{"compound": "SbGaSe2Te", "space_group": "C2/m", "system": "biaxially strained by +1% in the (100) plane", "method": "PBE+D3(BJ)", "volume [Å³/atom]": 25.7}
{"compound": "WO3", "space_group": "Pm-3m", "system": "+0.8% biaxial strain in the (001) plane", "method": "PET-OMat-S (machine-learned potential)", "volume [Å³/atom]": 14.6, "observed": "unstrained WO3 (P21/c): volume = 13.24 Å³/atom (diffraction)"}
{"compound": "TlAg3Se2", "space_group": "C2/m", "system": "(001)-plane biaxial strain: -2.4%, cell clamped out of plane", "method": "r²SCAN", "mean distance to the nearest neighbour [Å]": 2.734, "shortest distance from Se to its first shell of neighbours [Å]": 2.584, "longest distance from Se to its first shell of neighbours [Å]": 2.784}
{"compound": "CoCu3", "space_group": "Pm-3m", "method": "GGA-PBE", "remark": "without LO-TO splitting", "highest zone-center phonon [cm-1]": 245}
{"compound": "Hg2Sn2SeTe3", "space_group": "P4/mmm", "method": "GGA-PBE", "formation energy [eV/atom]": -0.17}
{"compound": "TaMoS2Se2", "system": "free-standing 2D crystal, strained +0.5% along both in-plane axes", "method": "r²SCAN", "density of states within about 0.2 eV of the Fermi level [states/eV per atom]": 0.363}
{"compound": "ordered In0.5Al0.5Sb", "space_group": "P3m1", "system": "biaxially strained by -1% in the (0001) plane", "method": "PET-OMAD-S+D3(BJ) (machine-learned potential)", "remark": "without LO-TO splitting", "highest zone-center phonon [cm-1]": 315}
{"compound": "MnTe2 (manganese ditelluride)", "space_group": "Pa-3", "method": "r²SCAN", "density of states within about 0.4 eV of the Fermi level [states/eV per atom]": 0.241, "spin polarisation near the Fermi level [%]": -20.27, "largest spin moment on one atom [μB]": 4.418, "observed": "ordered moment = 4.28 μB (for Mn, at 4 K)"}
{"compound": "Ni2Ga", "space_group": "P63/mmc", "method": "GGA-PBE", "formation energy [eV/atom]": -0.33}
{"compound": "IrRh2Al", "space_group": "P4/mmm", "method": "GGA-PBEsol", "bulk modulus [GPa]": 263}
{"compound": "scheelite-type yttrium vanadate", "space_group": "I4_1/a", "method": "PET-MAD-S 1.6 (machine-learned potential)", "volume [Å³/atom]": 11.8, "observed": "YVO4 (I41/amd): volume = 13.28 Å³/atom (diffraction)"}
{"compound": "Eu3Mg3Sb4", "space_group": "I-43d", "method": "PBE+U", "formation energy [eV/atom]": -0.62}
{"compound": "Li2NiSiO4 (lithium nickel orthosilicate)", "space_group": "Fmm2", "method": "MS2", "largest spin moment on one atom [μB]": 1.656}
{"compound": "Ag3Cu3Sn2", "space_group": "Pmm2", "system": "biaxially strained by +1.5% in the (100) plane", "method": "r²SCAN", "volume [Å³/atom]": 16.7}
{"compound": "Li2PbNb2O7", "space_group": "I4/mmm", "method": "WC", "calculated band gap [eV]": 1.54}
{"compound": "WVSe4", "space_group": "P-6m2", "method": "DFT-LDA", "density of states within about 0.2 eV of the Fermi level [states/eV per atom]": 0.397, "spin polarisation near the Fermi level [%]": -16.95, "largest spin moment on one atom [μB]": 0.635}